When tetragonal ordered EuS0.5Te0.5 in P4/mmm, tetragonal (+1% uniaxial strain along [001]) is calculated with PBEsol, the magnetization M is 3.50 μ_B/atom.

When monoclinic KCoCrF6 in C2/c, monoclinic is calculated with PBE+U, the ΔH_f is -2.85 eV/atom.

When half-Heusler HfNiSn in F-43m, cubic (-4.5% uniaxial strain along [111], other dimensions held) is calculated with PET-MAD-S 1.6 (machine-learned potential), the lowest zone-center optical phonon frequency (negative if imaginary) is 183.9 1/cm.

When a 2D sheet of TiS2 is calculated with LDA (remark: without LO-TO splitting), the maximum zone-center phonon frequency (no LO-TO splitting) is 386 1/cm.

When ZrSiC2 in P63mc is calculated with PET-OMAD-S (machine-learned potential), the arithmetic mean of the Voigt and Reuss shear moduli is 56.21 GPa, the Hill-averaged Young's modulus is 151.0 GPa, the single-crystal elastic constant C11 is 260.1 GPa, the single-crystal elastic constant C12 is 99.39 GPa, the single-crystal elastic constant C13 is 103.8 GPa and the single-crystal elastic constant C33 is 312.4 GPa.

We ran PBE+D3(BJ) on rhombohedral Bi2O2Se in R-3m, rhombohedral and found that its ΔH_f is -0.81 eV/atom. In experiments on Bi2O2Se (I4/mmm), the formation enthalpy is -437.7 kJ/mol (298 K, temperature dependence of measured decomposition pressure).

When CuAu-ordered AlGaN2 in P-4m2 is calculated with TASK, the theoretical minimum vertical band gap is 3.940 eV.

When Co4GeSi3 in R3 (-3.6% biaxial strain in the (10-10) plane, other dimensions held) is calculated with PBEsol, the nearest-neighbor distance averaged over all atoms is 2.264 Å, the shortest Si–neighbor distance in the first coordination shell is 2.253 Å and the largest Si–ligand distance in the first coordination shell is 2.732 Å.